Calculated properties

According to PBEsol, neutral $\mathrm{V_{Ge}}$ (site 1 of 2) in a sheet of GeAsSe (24-atom cell) has an IP of 4.92 eV.
According to LDA, a (100)-oriented AlIn$_{2}$As$_{2}$Sb surface (Imm2) (4.4 Å film) has an IP of 5.25 eV.
At the HSE06@PBE level, a sheet of InGaSe2 (Pm) (1 layer) shows an IP of 6.26 eV.
According to PBEsol+D3(BJ), a (010) surface slab of calcium fluoride (about 7 Å thick, with H for the outermost F) has an IP of 5.71 eV.
At the PBEsol+D3 level, a (010)-oriented ZnNa$_{2}$GeO$_{4}$ surface (C222$_{1}$) (7.7 Å film) shows an IP of 4.91 eV.
According to PBEsol, the (010) surface of InScAl2O6 (P21/c) (7.7 Å film) has an IP of 6.31 eV.
At the rev-vdW-DF2 level, a sheet of alpha-GeSe (Pnma) (3 layers) shows an IP of 4.72 eV. Experiment gives GeSe (orthorhombic layered, Pnma) an ionisation energy of 5.48 eV (XPS).
At the PBE level, a (100)-oriented zinc metastannate surface (C2/m) (6.3 Å film) shows an IP of 6.21 eV.
According to PBE, a (010)-oriented SiGe surface (Imm2) (3.9 Å film, hydrogen-capped) has an IP of 5.00 eV.
According to PBE, a (001) slab of halite (sodium chloride) (11.2 Å film) has an IP of 6.75 eV. When NaCl (Fm-3m) is measured, the ionisation energy is 8.54 eV (photoelectric threshold).
At the vdW-DF-C09 level, a 2D sheet of SnHfSe$_{4}$ (C2/m) (2 layers) shows an IP of 5.87 eV.
According to PBE, a (10-10)-oriented ZnMgO$_{2}$ surface (R-3m) (5.3 Å film) has an IP of 4.84 eV.